Simulation summary

Calculations on B3 beryllium sulphide ((001)-plane biaxial strain: +2%, cell clamped out of plane) with RS-DDH yield a calculated smallest valence-to-conduction band gap at the same k-point of 6.920 eV.

Calculations on Ba<sub>2</sub>SrHf<sub>3</sub>O<sub>9</sub> in P4/mmm (pressurized to 4.5 GPa) with rev-vdW-DF2 yield a calculated smallest valence-to-conduction band gap at the same k-point of 4.055 eV.

With HSE12s, we obtain for CaCu<sub>2</sub>Te<sub>2</sub> in P-3m1 a calculated smallest valence-to-conduction band gap at the same k-point of 2.396 eV and an orientationally averaged effective hole mass (harmonic average) of 0.271 m_e.

Calculations on BZO in I4/mcm (under +4.5% shear between [100] and [001]) with hybrid DFT (HSE06) yield a calculated smallest valence-to-conduction band gap at the same k-point of 4.693 eV and a median ħω of optical transitions of 9.867 eV. When unstrained BaZrO3 (cubic perovskite, Pm-3m) is measured, the smallest direct gap is 4.86 eV (UV-visible transmittance).

With GW (G₀W₀@HSE06), we obtain for Ba3SrTaNbO9 in P3m1 a calculated smallest valence-to-conduction band gap at the same k-point of 5.431 eV.

With MN12-SX, we obtain for ordered Ta<sub>0.5</sub>Nb<sub>0.5</sub>I<sub>3</sub>Br in C2 (+0.75% axial strain in the [010] direction) a calculated smallest valence-to-conduction band gap at the same k-point of 1.161 eV.

With hybrid DFT (HSE06), we obtain for Mg2Cd2S3Se in P4/mmm a calculated smallest valence-to-conduction band gap at the same k-point of 1.803 eV.

Calculations on Bi<sub>2</sub>SnTeSe<sub>4</sub> in P1 with DFT (PBEsol) yield a calculated smallest valence-to-conduction band gap at the same k-point of 0.788 eV.